DFT results

Within optB88-vdW, tetrataenite (NiFe) is found to have an average DOS within approximately ±0.2 eV of the Fermi level of 0.633 states/eV per atom, a ⟨vF⟩ of 4.691 10⁵ m/s, a spin polarization P close to the Fermi level of -41.63 % and a maximum local spin moment of 2.567 μB. Experiment gives NiFe (alloy, Fm-3m) an ordered moment of 2.6 μB (for Fe, neutron diffuse scattering).

Ga4Sb3Bi (P-4m2) was studied in PET-OMAD-S (machine-learned potential), where its volume equals 29 Å3/atom.

Within DFT (LDA), AuCu3Sn4 (P2/m) (+1.5% uniaxial strain along [100]) (remark: doubtful: the k-mesh, or the interpolation on it, may be too coarse) is found to have an average DOS within approximately ±0.2 eV of the Fermi level of 0.331 states/eV per atom.

orthorhombic ordered Si₀.₅Ge₀.₅O₂ (Cmmm) was studied in DFT (LDA), where its lattice constant a equals 6.014 Å, its lattice constant b equals 6.074 Å, its unit-cell edge length c equals 2.773 Å, its ρ equals 5.401 g/cm3 and its nearest-neighbor distance averaged over all atoms equals 1.797 Å.